First-principles data

Formula; Symmetry; Case; Method; Remark; Result; experimental value
ZrMoS2SeTe; P1; -; HSE06+D3(BJ); -; theoretical bandgap energy 0.00 eV; -
monoclinic CuZnBa4O6; C2/m; -; PBEsol; without LO-TO splitting; highest optical phonon frequency at Γ 520 cm-1; -
orthorhombic Cd4SSeTe2; Pmm2; -; PBEsol; -; ΔH_f -0.36 eV per atom; -
15R-ZnS; R3m; +1.5% biaxial strain in the (0001) plane; r²SCAN+D4; -; "strain energy 4.333 meV atom⁻¹; half-trace of the in-plane stress tensor (compression negative) 2.344 GPa"; -
MgZn3S2Se2; Pm; -; SCAN+rVV10; -; ΔH_f -1.00 eV per atom; -
InGa3N4; Amm2; -1% biaxial strain in the (001) plane; PBEsol; -; volume 12.2 Å³ per atom; -
TiCu5Sb; P4/mmm; -; r2SCAN; -; volume 14.9 Å³ per atom; -
L12 Ni3Pt; Pm-3m; +2% biaxial strain in the (110) plane; PBEsol+DMFT; -; theoretical bandgap energy 0.00 eV; -
orthorhombic Al4GeHfO10; Amm2; -; r2SCAN; -; lowest optical phonon frequency at Γ (imaginary shown as negative) 107.3 cm-1; -
tetragonal SrPt2GeAl; I-4m2; -; r2SCAN; -; c-axis resistivity–mean free path product 33.81 10⁻¹⁶ Ω m²; -
NaCd2GaSe2S2; Fmm2; -; PBEsol; -; electron band mass 0.15 mₑ; -
rhombohedral CsNO3; R3m; -; PBEsol; -; volume 20.5 Å³ per atom; CsNO3 (P31): volume = 18.00 Å³/atom (diffraction)
trigonal PbSrSO6; P312; -; PBEsol; -; theoretical direct band gap 1.624 eV; -
tetragonal Cu4MgP2; P4_2/mnm; -2.4% biaxial strain in the (001) plane, other dimensions held; PBEsol; -; "electronic density of states near the Fermi level (within about 0.4 eV) 0.161 states/eV per atom; strain energy 13.95 meV atom⁻¹; half-trace of the in-plane stress tensor (compression negative) -7.411 GPa"; -
orthorhombic Cr3Nb; Immm; -; HSE12s; without LO-TO splitting; highest optical phonon frequency at Γ 327 cm-1; -
tetragonal Ca2SbBr; P4/mmm; -; SOGGA; -; volume 29.4 Å³ per atom; -